First-principles data

| Crystal | Symmetry | Case | Functional | Remark | Result | measured |
|---|---|---|---|---|---|---|
| orthorhombic NaO$_4$Cl(001) surface | - | 14.2 Å slab | HSE06@PBE | - | ionization potential 9.0 eV | - |
| NaKHCl | I-4m2 | - | PBEsol | - | mean electron effective mass 0.79 electron masses | - |
| elpasolite Cs$_2$KScCl$_6$(110) surface | - | 15.7 Å slab | LDA | - | computed band gap 3.6 eV | - |
| MgZnO2 | P3m1 | (11-20) surface, 4.9 Å film | PBE | - | electron affinity 3.0 eV | - |
| fcc Al | - | - | PBE+D4 | - | density of states within about 0.4 eV of the Fermi level 0.416 states/eV per atom | - |
| CrB-type CaSi(001) surface | Cmcm, orthorhombic | 7.7 Å slab | revPBE+D3(BJ) | - | density of states within about 0.2 eV of the Fermi level 0.477 states/eV per atom | - |
| ordered Sc$_{0.6}$Al$_{0.4}$N(010) surface | Immm, orthorhombic | 4.4 Å slab | PBEsol | - | computed band gap 1.1 eV | - |
| 1T-HfS$_2$ | P$\bar{3}$m1, trigonal | nanosheet, thickness of 4 layers | optB88-vdW | - | hole mass (harmonic mean over directions) 2.329 m_e | - |
| SnSi4CGe4 | Imm2 | (100) surface, 3.8 Å film | PBE | - | density of states within about 0.2 eV of the Fermi level 0.208 states/eV per atom | - |
| GeSi7 | Pm | neutral Si vacancy (site 3 of 7), 32-atom cell, Ge-rich | r2SCAN | - | formation energy 3.7 eV | - |
| ThCr2Si2-type BaZn$_2$P$_2$ | - | - | optB86b-vdW | - | computed band gap 0.0 eV | - |
| Cu$_3$TaSe$_2$S$_2$ | Cmm2, orthorhombic | - | r2SCAN | - | formation energy -0.7 eV per atom | - |
| InAl$_2$P$_3$(100) surface | I$\bar{4}$m2, tetragonal | 5.9 Å slab | PBEsol | - | electron affinity 5.1 eV | - |
| Ca$_2$N(11$\bar{2}$0) surface | R$\bar{3}$m, rhombohedral | 9.0 Å slab | r2SCAN | - | work function 2.3 eV | Ca2N (R-3m): work function = 3.5 eV (photoemission) |
| LaLuSc$_2$Al$_4$O$_{12}$ | C2/m, monoclinic | - | optB88-vdW | doubtful: it includes the strain energy of another functional's geometry | formation energy -3.5 eV per atom | - |
| FeB-type TiSi(010) surface | Pnma, orthorhombic | 7.3 Å slab | LDA | - | work function 4.0 eV | - |